{"formula": "Pd₃Cu₃Sb₂", "sg": "Pmm2", "xc": "DFT (LDA)", "formation energy [eV per atom]": -0.2}
{"formula": "SrNi₂Ta₂O₇", "sg": "I4/mmm", "xc": "PBE+U", "cell length a [Å]": 3.978, "c-axis length [Å]": 19.25}
{"formula": "Sc2Cd2CP2", "sg": "P-6m2", "xc": "DFT-PBE", "formation energy [eV per atom]": -0.3}
{"formula": "titanium", "sg": "I4/mmm", "xc": "PW91", "volume per atom [Å³/atom]": 17, "lab value": "Ti (P63/mmc): volume = 17.66 Å³/atom (diffraction)"}
{"formula": "MoCo2", "sg": "Fd-3m", "case": "-1.2% biaxial strain in the (001) plane", "xc": "EAM (force field)", "volume per atom [Å³/atom]": 13}
{"formula": "SrNb₂C₂", "sg": "P2/m", "case": "(010) biaxial strain, ε = -1%", "xc": "DFT-r2SCAN", "maximum first-shell C–neighbour separation r_max [Å]": 2.170, "(010) out-of-plane strain [%]": 0.573}
{"formula": "Mg10TlIn", "sg": "C2", "case": "-3.6% biaxial strain in the (001) plane", "xc": "DFT-PBE", "volume per atom [Å³/atom]": 23}
{"formula": "ZrMoIr₂Si₂", "sg": "Pmc2₁", "xc": "LDA (VWN)", "calculated energy gap [eV]": 0.0}
{"formula": "ordered Ta₁.₅Nb₀.₅O₅", "sg": "Pmm2", "xc": "PET-OMAD-S (machine-learned potential)", "volume per atom [Å³/atom]": 12}
{"formula": "C11b FeAl₂", "xc": "PET-OMat-S (machine-learned potential)", "lowest zone-center optical phonon frequency (negative if imaginary) [1/cm]": 254.1}
{"formula": "InAlO3", "sg": "R3c", "xc": "DFT-PBE", "electron effective mass m* [mₑ]": 0.27}
{"formula": "LaLuB₆C₆", "sg": "R3m", "xc": "DFT-PBEsol", "formation energy [eV per atom]": 0.0}
{"formula": "YRu₂RhSi₂", "sg": "Cmmm", "case": "+2.25% [100]/[001] shear strain", "xc": "DFT-PBEsol", "mean nearest-neighbor separation [Å]": 2.508, "shortest center-to-vertex distance in the Si coordination polyhedron [Å]": 2.374, "maximum first-shell Si–neighbour separation r_max [Å]": 2.421}
{"formula": "Y₂TiAlO₆", "sg": "P4/mmm", "xc": "DFT-PBEsol", "net magnetization [Bohr magnetons per atom]": 0.0}
{"formula": "3R-tantalum disulfide", "xc": "DFT (LDA)", "near-Fermi-level density of states (DOS, window half-width ≈ 0.2 eV) [states/eV per atom]": 0.732, "average v_F [10⁵ m/s]": 2.901, "polycrystalline shear modulus in the Voigt-Reuss-Hill approximation [GPa]": 39.10, "isotropic Young's modulus in the Voigt–Reuss–Hill (VRH) scheme [GPa]": 98.06, "second-order elastic constant C11 [GPa]": 218.0, "second-order elastic constant C12 [GPa]": 72.21}
{"formula": "columbite titanium dioxide", "case": "uniaxial strain ∥ [010]: -2%", "xc": "DFT-PBE", "remark": "doubtful", "electron effective mass m* [mₑ]": 2.01, "lab value": "unstrained TiO2 (anatase, I41/amd): electron mass = 1 m_e (approximate)"}
{"formula": "CoNiSi", "sg": "Amm2", "case": "constrained to the PtNiSi lattice", "xc": "DFT-r2SCAN", "net magnetization [Bohr magnetons per atom]": 0.4}
{"formula": "4H-gold", "sg": "P6₃/mmc", "xc": "PET-OMat-S (machine-learned potential)", "volume per atom [Å³/atom]": 18, "lab value": "Au (Fm-3m): volume = 16.88 Å³/atom (293 K, diffraction)"}
{"formula": "Hf₂WTiO₈", "sg": "Cmm2", "xc": "DFT (LDA)", "net magnetization [Bohr magnetons per atom]": 0.1}
{"formula": "Ti₄Ru₂CN", "sg": "P-3m1", "xc": "DFT-PBE", "volume per atom [Å³/atom]": 13}
{"formula": "K2Br3", "sg": "R-3c", "case": "at 4 GPa", "xc": "DFT-PBEsol", "remark": "doubtful", "near-Fermi-level density of states (DOS, window half-width ≈ 0.2 eV) [states/eV per atom]": 0.538}
{"formula": "TaAg", "sg": "P4/nmm", "case": "+3% [110]/[001] shear strain", "xc": "DFT-PBEsol", "near-Fermi-level density of states (DOS, window half-width ≈ 0.2 eV) [states/eV per atom]": 0.817, "average v_F [10⁵ m/s]": 4.091, "ΔE vs. the undeformed cell [meV/atom]": 4.306, "stress in shear [GPa]": 2.648}
{"formula": "HfZrN", "sg": "Cmmm", "xc": "DFT-PBEsol", "lowest zone-center optical phonon frequency (negative if imaginary) [1/cm]": 28.79}
{"formula": "ordered PtGe₀.₂₅Si₀.₇₅", "sg": "Pm", "case": "uniaxial strain ∥ [100]: -2%", "xc": "DFT-PBEsol", "maximum first-shell Ge–neighbour separation r_max [Å]": 2.892, "strain averaged over the two transverse directions [%]": 0.687}
{"formula": "double perovskite La2CrFeO6", "sg": "R-3", "case": "-3% uniaxial strain along [0001], other dimensions held", "xc": "AM05", "remark": "not the ground state", "near-Fermi-level density of states (DOS, window half-width ≈ 0.2 eV) [states/eV per atom]": 0.571, "spin polarisation near the Fermi level [%]": 18.95, "largest local magnetic moment (spin contribution) [Bohr magnetons]": 3.778}
{"formula": "InAlGe", "sg": "P63/mmc", "xc": "PET-OMat-S (machine-learned potential)", "remark": "doubtful: it relaxed to a cell whose proportions differ from the given one's by over 8%", "bulk elastic modulus [GPa]": 37}
{"formula": "VFe", "sg": "Pm-3m", "xc": "DFT (LDA)", "second-order elastic constant C44 [GPa]": 75.30, "largest local magnetic moment (spin contribution) [Bohr magnetons]": 0.720, "lab value": "ordered moment = 0.91 μB (for Fe, ordered alloy, average Fe moment)"}
{"formula": "zinc blende ZnSe", "case": "uniaxial strain ∥ [110]: +1.2%", "xc": "HSE06@PBE", "calculated energy gap [eV]": 2.3, "lab value": "unstrained ZnSe (F-43m): band gap = 2.8 eV (bulk)"}
{"formula": "rhombohedral chromium(III) sulfide", "xc": "DFT-r2SCAN", "remark": "not the ground state", "net magnetization [Bohr magnetons per atom]": 1.2}
{"formula": "NbRu₃O₈", "sg": "Cmmm", "case": "at a pressure of 2 GPa", "xc": "DFT-PBE", "cell length a [Å]": 6.660, "lattice parameter b [Å]": 6.762, "c-axis length [Å]": 5.783, "volumetric mass density [g/cm^3]": 6.684, "mean nearest-neighbor separation [Å]": 1.961, "shortest center-to-vertex distance in the Ru coordination polyhedron [Å]": 1.883}
{"formula": "corundum-type In2O3", "sg": "R-3c", "case": "-1.5% uniaxial strain along [0001]", "xc": "DFT-PBE", "calculated energy gap [eV]": 1.2, "lab value": "unstrained In2O3 (corundum (α), R-3c): optical gap = 3.7 eV"}
{"formula": "ScGe2InTe5", "sg": "P3m1", "xc": "rev-vdW-DF2", "volumetric mass density [g/cm^3]": 5.998, "mean nearest-neighbor separation [Å]": 2.914, "cell length a [Å]": 4.210, "c-axis length [Å]": 17.00, "mean distance d_avg of the 6 nearest atoms from the In site [Å]": 3.041}